Formula, Space group, Theory, Result, lab value
Sr2HgO3, Amm2, r2SCAN, calculated density 6.47 g/cm^3; ΔE vs. competing phases 53 meV atom⁻¹; cohesive energy (E_coh) 4.27 eV per atom, -
CsCl-type MgRh, Pm-3m, r2SCAN, shear elastic modulus 66 GPa; E-modulus 170 GPa, -
RbCoCl3, P4/mmm, r²SCAN+rVV10, calculated density 3.64 g/cm^3; ΔE vs. competing phases 35 meV atom⁻¹; cohesive energy (E_coh) 3.51 eV per atom, -
Zn2NBr, Pna21, r²SCAN+rVV10, calculated density 5.29 g/cm^3; ΔE vs. competing phases -101 meV atom⁻¹; cohesive energy (E_coh) 2.93 eV per atom, -
LiCuBr4, P-1, r²SCAN+rVV10, calculated density 4.43 g/cm^3; ΔE vs. competing phases 103 meV atom⁻¹; cohesive energy (E_coh) 2.63 eV per atom, -
Sr2MnBi2, P-6m2, r2SCAN, net magnetic moment μ 0.00 Bohr magnetons per atom, -
PaOBr3, C2/m, r²SCAN+rVV10, net magnetic moment μ 0.00 Bohr magnetons per atom, -
Li6PdI8, Fm-3m, r2SCAN, net magnetic moment μ 0.00 Bohr magnetons per atom, -
BaCr2F7, Imma, PBE, volume per atom 16.7 Å3/atom, -
ellisite (Tl3AsS3), R3m, HSE06, calculated direct band gap 1.67 eV, -
SiS2-type BeCl2, -, r²SCAN+rVV10, heat of formation -1.69 eV per atom, "formation enthalpy -490 kJ/mol (powder, 298 K, reaction calorimetry)"
Sn6SiO8, P63mc, r2SCAN, volume per atom 18.3 Å3/atom, volume 18.77 Å³/atom (diffraction)